Simulation summary

Calculations on hafnium zirconium nitride (Hf4ZrN5) (space group I4/mmm, no. 139) (+1% biaxial strain in the (001) plane) with PET-MAD-S 1.6 (machine-learned potential) yield a volume per atom of 11.9 Å3/atom.

Calculations on Mg4SSeTe2 (space group P3m1) with GGA-PBEsol yield a volume per atom of 28.5 Å3/atom.

Calculations on tantalum niobium silicide (Ta2NbSi6) (space group C222, no. 21) (+2.4% uniaxial strain along [010]) with GGA-PBE yield a volume per atom of 14.9 Å3/atom.

Calculations on intermetallic AgAl (space group P6_3/mmc, no. 194) with GGA-PBE yield a volume per atom of 17.0 Å3/atom. As measured, AgAl (R-3m) has a volume of 17.18 Å³/atom (diffraction).

With PET-OMat-S+D3(BJ) (machine-learned potential), we obtain for Ga2PAs (space group P3m1, no. 156) (P3m1 order with 17% unlike pairs) a volume per atom of 21.5 Å3/atom.

With PBE+D3(BJ), we obtain for intermetallic CuIn2 (space group I4/mmm, no. 139) a volume per atom of 19.9 Å3/atom.

Calculations on gallium aluminum antimonide (GaAlSb2) (space group P-4m2, no. 115) with r²SCAN yield a volume per atom of 29.2 Å3/atom.

With GGA-PBE, we obtain for Sn2SbAuS5 (space group P3m1, no. 156) a volume per atom of 24.6 Å3/atom.

With GGA-PBE, we obtain for magnesium indium gallium oxide (Mg3InGaO6) (space group R3m, no. 160) a volume per atom of 12.4 Å3/atom.

Calculations on YHfC2 (space group R-3m) with GGA-PBEsol yield a volume per atom of 13.8 Å3/atom.

With MACE-MPA-0 (machine-learned potential), we obtain for rubidium gold sulfide (RbAu3S2) (space group C2/m, no. 12) (-1.5% uniaxial strain along [010]) a volume per atom of 29.5 Å3/atom.

Calculations on SrZn2 (space group Fd-3m) with GGA-PBEsol yield a volume per atom of 21.6 Å3/atom. When SrZn2 (Imma) is measured, the volume is 24.28 Å³/atom (diffraction).

Calculations on fluorite-type ScH2 with PET-OMAD-S (machine-learned potential) yield a volume per atom of 8.8 Å3/atom. As measured, ScH2 (Fm-3m) has a volume of 9.12 Å³/atom (diffraction).

With MACE-MPA-0+D3(BJ) (machine-learned potential), we obtain for Bi2Se2ICl (space group Pmn2_1, no. 31) (remark: doubtful: it relaxed to a cell whose proportions differ from the given one's by over 8%) a volume per atom of 31.0 Å3/atom.

Calculations on magnesium copper oxide (Mg2Cu3O5) (space group I-4m2, no. 119) with GGA-PBEsol yield a volume per atom of 11.4 Å3/atom.

Calculations on Hf3ZrS8 (space group P-4m2) with GGA-PBE yield a volume per atom of 20.5 Å3/atom.

With SevenNet-0 (machine-learned potential), we obtain for intermetallic Ag5CuSn2 (space group Pm, no. 6) (+3% uniaxial strain along [100]) a volume per atom of 18.8 Å3/atom.

Calculations on GeSb2Se4 (space group I-4m2, no. 119) (at 1.5 GPa) with PET-OMAD-S (machine-learned potential) yield a volume per atom of 24.6 Å3/atom.

Calculations on thiospinel NiCo2S4 (+0.8% uniaxial strain along [110]) with PET-OMat-S (machine-learned potential) yield a volume per atom of 14.6 Å3/atom.

Calculations on yttrium scandium gallium nitride (Y3Sc4GaN8) (space group Pmmm, no. 47) (-2% uniaxial strain along [100]) with GGA-PBEsol yield a volume per atom of 12.1 Å3/atom.

With rVV10, we obtain for CuGe2HfO5 (space group P3m1, no. 156) a volume per atom of 15.0 Å3/atom.

With PET-OMat-S (machine-learned potential), we obtain for Al2PAs (space group R3m, no. 160) a volume per atom of 22.2 Å3/atom.

With r²SCAN, we obtain for orthorhombic ZnSiN2 a volume per atom of 10.3 Å3/atom.

With GFN1-xTB (tight binding), we obtain for Si2GeSn (space group P3m1, no. 156) (+1.5% uniaxial strain along [11-20]) a volume per atom of 25.2 Å3/atom.